Calculated properties

compound & symmetry & system & theory & remark & result & observed \\
\hline
BaEu2TiO5 & Immm & - & r²SCAN & - & formation enthalpy -3.26 eV/atom & - \\
Si3H3(NH2)NCl5 & P1 & - & r2SCAN+D4 & - & magnetic moment 0.00 μB per atom & - \\
CaMg4ZnP4 & Pm & - & HSE & - & computed band gap E$_g$ 1.99 eV & - \\
Sm$_2$RhPd$_3$In$_2$ & Pn$\bar{3}$m, No. 224 & - & GGA-PBE & - & shear modulus 18.7 GPa; Young's modulus E 53 GPa & - \\
LiMnTiBr6 & P312 & - & r2SCAN+U+rVV10 & - & formation enthalpy -1.42 eV/atom & - \\
YFe$_4$Co$_4$Ni$_4$ & I4/mmm, No. 139 & - & r²SCAN & - & magnetovolume expansion 7.13 %; magnetic deformation Σ$_M$ 1.64 % & - \\
Mo$_3$Zn$_5$Al$_4$ & I4/mmm, No. 139 & - & r²SCAN & - & mass density 6.97 g/cm^3; signed distance to the hull of all other phases (positive above) 25 meV atom⁻¹; cohesive energy E$_c$ 3.39 eV/atom; electronic DOS g(E$_F$) 0.42 per eV per atom & - \\
CuGaBr$_4$ & I$\bar{4}$, No. 82 & - & r2SCAN+rVV10 & - & magnetic moment 0.00 μB per atom & - \\
Ti$_2$Mn$_2$BeZn & C2/m, No. 12 & - & r²SCAN & - & computed band gap E$_g$ 0.00 eV & - \\
PbLu2ZnO5 & Imm2 & - & r2SCANh & - & volume 13.2 Å³ per atom & - \\
ordered Cs$_{1.5}$Li$_{1.5}$As & R$\bar{3}$m, No. 166 & - & r2SCAN+rVV10 & - & formation enthalpy -0.64 eV/atom & - \\
Li$_2$PtH$_6$ & Fm$\bar{3}$m, No. 225 & - & GGA-PBEsol & - & mass density 4.95 g/cm^3 & - \\
ZrMn6Sn6 & P6/mmm & - & r2SCAN+rVV10 & - & largest atomic magnetic moment 3.57 μ_B; μ$_{0M}$ 0.00 T; abs(P(E$_F$)) 0.0 %; FM stabilisation energy against the most favourable competing order -28 meV per magnetic atom & ordered moment = 2.11 μB (for Mn, at 2 K, by neutron diffraction) \\
LiRhIn & Pmmm, No. 47 & - & r²SCAN & - & volume 19.1 Å³ per atom & - \\
KLiMn$_2$O$_4$ & Immm, No. 71 & - & r2SCAN+U+rVV10 & - & computed band gap E$_g$ 2.75 eV & - \\
Ta$_2$CoC MAX phase & - & - & r²SCAN & - & mass density 13.48 g/cm^3; signed distance to the hull of all other phases (positive above) 228 meV atom⁻¹; cohesive energy E$_c$ 7.36 eV/atom; electronic DOS g(E$_F$) 0.53 per eV per atom & - \\
Mn$_3$Fe$_3$SiP$_2$ & P$\bar{6}$2m, No. 189 & - & GGA-PBE & - & formation enthalpy -0.48 eV/atom & - \\
ZnSc2O4 & Fd-3m & - & r²SCAN & - & volume 11.9 Å³ per atom & - \\
BiTeBr & P3m1, No. 156 & - & HSE & - & computed min. direct gap 1.75 eV & smallest direct gap = 0.59 eV (absorption edge) \\
CaSnAs$_2$ & I$\bar{4}$2d, No. 122 & - & GGA-PBE & - & mass density 4.14 g/cm^3; signed distance to the hull of all other phases (positive above) 128 meV atom⁻¹; cohesive energy E$_c$ 3.24 eV/atom & - \\
Nd$_2$IrP$_2$ & P6$_3$/mmc, No. 194 & - & r²SCAN & 4f moments left out & magnetic moment 0.00 μB per atom & - \\
WF$_3$ & Pm$\bar{3}$m, No. 221 & transition: Néel & r2SCAN+U fit to orders & - & Curie-Weiss temperature from energy mapping -438 K; magnon band width W$_{mag}$ (fit to spin configurations) 74 meV; spin-wave velocity (total-energy mapping) 26.5 km s⁻¹ & - \\
LaAg2 & Imma & - & r²SCAN & - & magnetic moment 0.00 μB per atom & - \\
triclinic AlBaFeSe4 & P-1 & - & r2SCAN+rVV10 & - & magnetic moment 0.00 μB per atom & - \\
AlNbBr8 & Cmcm & - & r2SCAN+D4 & - & volume 32.7 Å³ per atom & - \\
Ba$_3$Zr$_3$O$_6$N$_2$ & C2/m, No. 12 & - & r2SCAN+rVV10 & - & volume 15.5 Å³ per atom & - \\
antiperovskite Sm$_3$SnC & - & - & r²SCAN & - & formation enthalpy -0.67 eV/atom & - \\
NaErS2 & R-3m & - & HSE & 4f levels left out & computed min. direct gap 4.12 eV & - \\
TlLaSe$_2$ & R$\bar{3}$m, No. 166 & - & the Wannier-Mott model (on r2SCAN's masses and permittivity) & by the Wannier-Mott model & computed binding energy of the exciton associated with the optical gap 0.05 eV & - \\
Sr4SiI4 & C2/m & - & HSE06, on r2SCAN+rVV10's cells & - & rate of change of the HSE06 band gap with pressure -201 meV per GPa; HSE06 bandgap deformation potential dE_g/dlnV 3.47 eV & - \\
V3Hg & Pm-3n & no spin & r²SCAN & - & computed band gap E$_g$ 0.00 eV & - \\
Na$_3$ScBr$_6$ & P$\bar{3}$1c, No. 163 & - & GGA-PBE & - & formation enthalpy -1.65 eV/atom & - \\